Calculated properties

Crystal  Space group  System  Theory  Remark  Result  measured
tetragonal CuAg$_2$Pd  I4/mmm  -  DFT-HSE06  -  bulk modulus 114 GPa  -
Ti3Pd5  P4/mmm  -1.6% biaxial strain in the (110) plane  DFT-PBEsol  -  volume 14.7 Å³/atom  -
cubic ZrIrSb  F$\bar{4}$3m  -  RPA@r2SCAN  -  formation energy -1.04 eV/atom  -
tetragonal zinc indium selenide (ZnIn$_2$Se$_4$)  P$\bar{4}$2m  -1% biaxial strain in the (001) plane  HISS  -  volume 26.8 Å³/atom  unstrained ZnIn2Se4 (I-4): volume = 26.60 Å³/atom (diffraction)
epsilon-InSe  P-6m2  -1.2% biaxial strain in the (0001) plane  rev-vdW-DF2  -  volume 29.4 Å³/atom  -
monoclinic CaClI  C2/m  -  HSE06+D3  without LO-TO splitting  highest zone-center phonon 239 cm-1  -
hexagonal YRh  P6$_3$/mmc  -  optPBE-vdW  -  density of states within about 0.2 eV of the Fermi level 0.447 states/eV per atom; mean Fermi velocity 4.458 10⁵ m/s; Drude plasma energy (mean over directions) 3.562 eV; Drude plasma energy (in the basal plane) 3.493 eV; Drude plasma energy (along c) 3.698 eV; resistivity times mean free path, ρλ (mean over directions) 19.32 10⁻¹⁶ Ω m²  -
Ti3Cu4  I4/mmm  +0.5% uniaxial strain along [001]  DFT-HSE06  -  volume 13.9 Å³/atom  unstrained Ti3Cu4 (I4/mmm): volume = 13.86 Å³/atom (diffraction)
cubic WRu$_3$  Pm$\bar{3}$m  -  N12  without LO-TO splitting  highest zone-center phonon 184 cm-1  -
rhombohedral In$_2$Al$_5$As$_4$Sb$_3$  R3m  -  DFT-r2SCAN  without LO-TO splitting  highest zone-center phonon 369 cm-1  -
trigonal ordered Hg$_{0.375}$Zn$_{0.625}$S$_{0.625}$Se$_{0.375}$  P3m1  +2.4% biaxial strain in the (0001) plane  DFT-HSE06  -  volume 24.0 Å³/atom  -
tetragonal ordered Mg$_{0.5}$Cd$_{0.5}$GeAs$_2$  I$\bar{4}$  +2% uniaxial strain along [100], other dimensions held  DFT-HSE06  -  mean distance to the nearest neighbour 2.504 Å; shortest distance from Mg to its first shell of neighbours 2.637 Å; longest distance from Mg to its first shell of neighbours 2.639 Å  -